Simulation summary

With MACE-MPA-0 (machine-learned potential), we obtain for the lutetium gallium aluminum oxide Lu₂GaAlO₆ [Cm, monoclinic] a shear modulus (Hill average) of 64.25 GPa and a Young's modulus (Hill average) of 167.1 GPa.

With LDA, we obtain for Pd2Ag3 [P4/mmm] a lowest optical phonon at the zone centre (negative if imaginary) of 61.81 cm⁻¹.

Experimentally, InAs (F-43m) has a volume of 27.79 Å³/atom (diffraction). Calculations on InAs (indium monoarsenide) with PET-OMAD-S+D3(BJ) (machine-learned potential) yield a volume of 27 Å³/atom.

Calculations on Ge₃Si [R3m, rhombohedral] with TPSS yield a formation energy of 0.0 eV/atom.

Calculations on GaAlN2 [P3m1] with PBE yield a lattice constant a of 3.173 Å, a lattice constant c of 15.41 Å, a density of 4.625 g/cm³, a mean distance to the nearest neighbour of 1.926 Å, a shortest distance from Al to its first shell of neighbours of 1.908 Å and a longest distance from Al to its first shell of neighbours of 1.924 Å.

Calculations on GaCN₂ [P6₃/mmc, hexagonal] with PET-OMAD-S (machine-learned potential) yield a bulk modulus of 73 GPa.

With r2SCAN, we obtain for the cadmium zinc oxide CdZn₃O₄ [Pm, monoclinic] a hole mass (harmonic mean over directions) of 0.425 m_e.

Calculations on Al5NP2As2 [R3m] with PET-OMAD-S (machine-learned potential) yield a volume of 19 Å³/atom.

Calculations on SnGeO₄ [Cmmm, orthorhombic] (-2% biaxial strain parallel to (001)) with PBEsol+D3(BJ) yield a lowest optical phonon at the zone centre (negative if imaginary) of -39.11 cm⁻¹.

With HSE06, we obtain for the vanadium tin selenide VSnSe₄ [P3̄m1, trigonal] (+1.5% strain applied along the [112̄0] axis) a net magnetic moment of 0.2 μB/atom.

With HSE06@PBE, we obtain for MoSTe [R3m] (+2% uniaxial strain along [1-100]) a calculated band gap of 0.9 eV.

Calculations on InGaZnO₄ (indium gallium zinc oxide) [R3m, rhombohedral] (+2.4% biaxial strain parallel to (0001)) with PBEsol yield a lowest optical phonon at the zone centre (negative if imaginary) of 88.40 cm⁻¹.